vdW-DF2 run on RbSc(SeO₃)₂ (space group P6₃mc) finished: volume per atom = 17.6 Å^3/atom [experimental value: volume = 16.57 Å³/atom (298 K, diffraction)]
B3LYP run on 1T-PtS2 (space group P-3m1), on the r2SCAN+rVV10 structure (remark: it relaxed far from the starting structure) finished: computed electronic band gap = 1.63 eV [experimental value: band gap = 0.95 eV]
HSE06+D3 run on CeOs₄P₁₂ (space group Im3̄) finished: volume per atom = 14.8 Å^3/atom
r2SCAN run on Pd2ZrGa (space group Fm-3m) finished: a-axis lattice constant = 6.419 Å [experimental value: a = 6.375 Å (polycrystal, powder XRD)]
PBE run on Y-124 (space group Cmmm) finished: magnetization M = 0.00 μB per atom
r²SCANh run on MnGa4 (space group Im-3m) finished: volume per atom = 17.5 Å^3/atom
optB86b-vdW run on chalcopyrite copper indium diselenide (space group I4̄2d) finished: volume per atom = 24.9 Å^3/atom [experimental value: volume = 24.29 Å³/atom (diffraction)]
revPBE+D3 run on spinel cadmium ferrite (space group Fd3̄m) finished: μ_spin(Fe) = 3.65 μ_B
rev-vdW-DF2 run on L12 Cu3Au (space group Pm-3m) finished: elastic tensor component C33 = 185 GPa, elastic tensor component C44 = 67.2 GPa, elastic tensor component C66 = 67.2 GPa [experimental value: C44 = 66.3 GPa (single crystal)]
G0W0 from r²SCAN, plus r²SCAN's shift by spin-orbit coupling run on Tl₄Ta₂S₁₁ (space group P1̄), on the r2SCAN+rVV10 structure finished: computed smallest direct band-gap energy E_g,dir = 2.45 eV
r²SCAN+D4 run on lead germanate (space group P3) finished: computed electronic band gap = 2.77 eV [experimental value: band gap = 3.2 eV (single crystal, approximate)]
HSEsol run on olivine magnesium orthosilicate finished: bulk modulus K = 135 GPa [experimental value: bulk modulus = 128.6 GPa (forsterite, 298 K, adiabatic)]
B3LYP run on PbTaSe₂ (space group P6̄m2) finished: volume per atom = 25.7 Å^3/atom [experimental value: volume = 23.96 Å³/atom (diffraction)]
AM05 run on chalcopyrite manganese germanium diarsenide (remark: in its own antiferromagnetic order) finished: magnetization M = 0.00 μB per atom
revPBE run on gaspéite (nickel carbonate) finished: μ_spin(Ni) = 1.57 μ_B [experimental value: ordered moment = 1.9 μB (for Ni, at 4.5 K, by neutron diffraction, on a powder)]
G0W0 and the Wannier-Mott model, for the lowest exciton, which may be dark or indirect run on cadmium silicon phosphide (space group I4̄2d), on the r2SCAN structure (remark: with the binding by the Wannier–Mott model) finished: computed optical band gap = 2.10 eV [experimental value: band gap = 2.2 eV]